BaMn2PSb in I4mm | DFT-PBEsol | formation enthalpy -0.54 eV per atom
BaFeLaNbO6 in I-4 | MS2 | net spin moment 0.01 μ_B/atom
GaMn2Pd8 in C2/m | PET-OMat-S (machine-learned potential) (remark: not the ground state) | formation enthalpy -0.32 eV per atom
AuIn2Sc3 in P4/mmm | SOGGA | near-Fermi-level density of states (DOS, window half-width ≈ 0.2 eV) 0.907 states/eV per atom
AlHgScSe2Te2 in C2 | MS0 | calculated E_g^dir 1.516 eV
AlCo2Nb in P4/mmm | OFR2 | cell volume per atom 12.4 A^3/atom
Hf11Mo in Immm | DFT-HSE06 | formation enthalpy 0.08 eV per atom
Se6SrW2 in C2/m | PET-MAD-S 1.6 (machine-learned potential) | cell volume per atom 27.0 A^3/atom
Ag3Pt in Pm-3m | MACE-MPA-0 (machine-learned potential) | cell volume per atom 17.2 A^3/atom
stillwellite-type BO5PPb, 6 GPa | DFT-HSE06 | lattice constant a 6.807 Å | c 6.782 Å | ρ_calc 6.021 g/cm³ | mean nearest-neighbour (NN) spacing 1.600 Å | shortest O nearest-neighbour distance 1.431 Å | longest O–X distance (X = first-shell neighbor) 1.567 Å [experiment: BO5PPb (P3121) at ambient pressure: a = 6.851, c = 6.821 Å (diffraction)]
Al3In4NP6 in R3m | DFT-r2SCAN | cell volume per atom 21.9 A^3/atom
TaAg3 in P-6m2 | DFT-PBEsol | bulk modulus B_0 142 GPa